First-principles data

Formula & Space group & measured & Theory & Remark & Result \\
\hline
Mn$_{5}$Sc$_{3}$Ti$_{4}$O$_{16}$ & Pm, monoclinic & - & r2SCAN & - & highest magnetic moment on any atom 4.09 μ_B; magnetic polarization J 0.43 T; energy change from FM to the most stable non-FM ordering -41 meV per magnetic atom \\
BaHf(BO$_{3}$)$_{2}$ & R$\bar{3}$, rhombohedral & BaHf(BO3)2 (R3c): volume = 13.00 Å³/atom (295 K, diffraction) & r²SCAN+rVV10 & - & mean atomic volume 13 A^3/atom \\
LiScNbAl & F$\bar{4}$3m, cubic & - & r2SCAN & - & density 4.05 g/cm^3; formation energy with respect to competing phases 267 meV/atom; atomization energy per atom 3.91 eV atom⁻¹; electronic DOS g(E$_{F}$) 0.64 per eV per atom \\
Ba$_{3}$BiI$_{3}$ & I4$_{1}$32, cubic & - & HSE06 & - & calculated VBM–CBM gap 1.8 eV \\
In3AlSb2As2 & C2 & - & r²SCAN+rVV10 & - & density 5.34 g/cm^3; formation energy with respect to competing phases 40 meV/atom; atomization energy per atom 3.23 eV atom⁻¹ \\
Li$_{3}$Ca$_{2}$PN$_{4}$ & P2$_{1}$/m, monoclinic & - & r²SCAN+U ΔSCF, scaled to measurement & in a strongly distorted host & estimated E$_{abs}$ (Ce³⁺, lowest 4f→5d) 1.69 eV \\
Cd$_{15}$Zn$_{16}$AlPTe$_{31}$ & P1, triclinic & - & HSEsol & - & calculated VBM–CBM gap 1.8 eV \\
ordered In$_{0.4}$Al$_{0.6}$As & Pmn2$_{1}$, orthorhombic & - & G0W0 with spin-orbit coupling & - & calculated VBM–CBM gap 1.4 eV \\
Hf3TaN2 & Cmcm & - & HSE06 & - & calculated VBM–CBM gap 0.0 eV \\
Sc2SbSe & Pnma & - & r2SCAN & - & density 5.16 g/cm^3; formation energy with respect to competing phases -15 meV/atom; atomization energy per atom 4.78 eV atom⁻¹; electronic DOS g(E$_{F}$) 0.43 per eV per atom \\
Mn3FeCo4 & R-3m & - & r2SCAN & - & transport spin polarization (negative if minority spins dominate) 70 %; minimum plasma frequency over all directions 3.10 eV; plasma frequency maximized over polarization directions 3.14 eV; resistivity–mean free path product 15.4 10⁻¹⁶ Ω m²; product of bulk resistivity and mean free path along the most favourable axis 14.9 10⁻¹⁶ Ω m²; ρ × λ (worst-case axis) 15.6 10⁻¹⁶ Ω m² \\
Pt2PbTe & R3m & - & r2SCAN & - & formation energy per atom -0.2 eV atom⁻¹ \\